First-principles data

[DFT-r2SCAN] HgCdS2 (space group P-4m2): mean atomic volume = 26 Å^3/atom
[DFT-r2SCAN] Be6C2N (space group No. 139): mean atomic volume = 7 Å^3/atom
[DFT-r2SCAN] LuMn2B2 (space group I4/mmm), no spin: mean atomic volume = 11 Å^3/atom
[DFT-r2SCAN] cesium lithium indium fluoride (Cs2LiInF6) (space group No. 225): mean atomic volume = 16 Å^3/atom
[DFT-PBE] rubidium magnesium arsenide (RbMgAs) (space group No. 129): mean atomic volume = 30 Å^3/atom
[DFT-PBE] lithium calcium nitride (LiCaN) (space group No. 62): mean atomic volume = 14 Å^3/atom
[DFT-PBE] lithium magnesium chloride (Li2MgCl4) (space group No. 82): mean atomic volume = 25 Å^3/atom
[DFT-r2SCAN] hafnium boride (HfB6) (space group No. 221): mean atomic volume = 9 Å^3/atom
[DFT-PBE] europium nickel boride (EuNi4B) (space group No. 191): mean atomic volume = 13 Å^3/atom
[DFT-r2SCAN] holmium lutetium sulfide (HoLuS3) (space group No. 146): mean atomic volume = 25 Å^3/atom
[DFT-r2SCAN] intermetallic LuSc2Hf6 (space group No. 160): mean atomic volume = 23 Å^3/atom
[DFT-r2SCAN] intermetallic CaPb3 (space group No. 221): mean atomic volume = 30 Å^3/atom [lab value: volume = 29.25 Å³/atom (diffraction)]
[DFT-r2SCAN] Be11C4N2 (space group P-4m2): mean atomic volume = 7 Å^3/atom
[r2SCANh] Rb2Sr2W2O9 (space group P-3m1): mean atomic volume = 15 Å^3/atom
[DFT-r2SCAN] iron nickel phosphide (FeNi4P) (space group No. 12): mean atomic volume = 11 Å^3/atom
[DFT-r2SCAN] lanthanum molybdenum nitride (LaMoN3) (space group No. 161): mean atomic volume = 13 Å^3/atom
[r2SCAN+D4] (C4H8O2)(Br2) (space group No. 12): mean atomic volume = 11 Å^3/atom
[r2SCAN+U] lithium iron fluoride (Li5Fe3F12) (space group No. 1): mean atomic volume = 10 Å^3/atom
[r2SCAN0] beryllium thorium fluoride (BeThF6) (space group No. 225): mean atomic volume = 16 Å^3/atom
[DFT-HSE06] BaSrScNbO6 (space group No. 84): mean atomic volume = 13 Å^3/atom
[DFT-PBE] V2BAs (space group No. 166): mean atomic volume = 13 Å^3/atom
[DFT-r2SCAN] zirconium nitride (space group No. 194): mean atomic volume = 12 Å^3/atom [lab value: ZrN (Fm-3m): volume = 11.99 Å³/atom (diffraction)]
[DFT-r2SCAN] Rb2LiScSb2 (space group Pccm): mean atomic volume = 35 Å^3/atom
[r2SCAN+rVV10] junitoite (CaZn2Si2O7·H2O): mean atomic volume = 11 Å^3/atom [lab value: volume = 11.27 Å³/atom (293 K, diffraction)]